Calculated properties

[DFT-PBEsol] ordered In0.5Al0.5P in P3m1, no. 156, -2% biaxial strain in the (11-20) plane: average volume per atom = 22 Å³ per atom
[DFT-PBEsol] tetragonal SnSrO3, +1.5% uniaxial strain along [001]: average volume per atom = 13 Å³ per atom [lab value: unstrained SnSrO3 (Pnma): volume 13.13 Å³/atom (diffraction)]
[MEAM (force field)] VTi in Pm-3m, no. 221: average volume per atom = 16 Å³ per atom
[DFT-r2SCAN] wurtzite InN in P63mc, no. 186: average volume per atom = 16 Å³ per atom [lab value: volume 15.39 Å³/atom (diffraction)]
[DFT-PBE] cubic perovskite NbSrO3, +1.2% biaxial strain in the (001) plane: average volume per atom = 14 Å³ per atom [lab value: unstrained NbSrO3 (Pnma): volume 13.07 Å³/atom (diffraction)]
[SevenNet-0 (machine-learned potential)] SnGeSi2O8 in C2/m: average volume per atom = 10 Å³ per atom
[DFT-PBEsol] BiFeSrBaO6 in F-43m, no. 216, at 4 GPa (remark: not the ground state): average volume per atom = 13 Å³ per atom
[DFT-PBEsol] VTaO5 in I4mm, no. 107, at 6 GPa: average volume per atom = 16 Å³ per atom [lab value: VTaO5 (Pnma) at ambient pressure: volume 16.19 Å³/atom (diffraction)]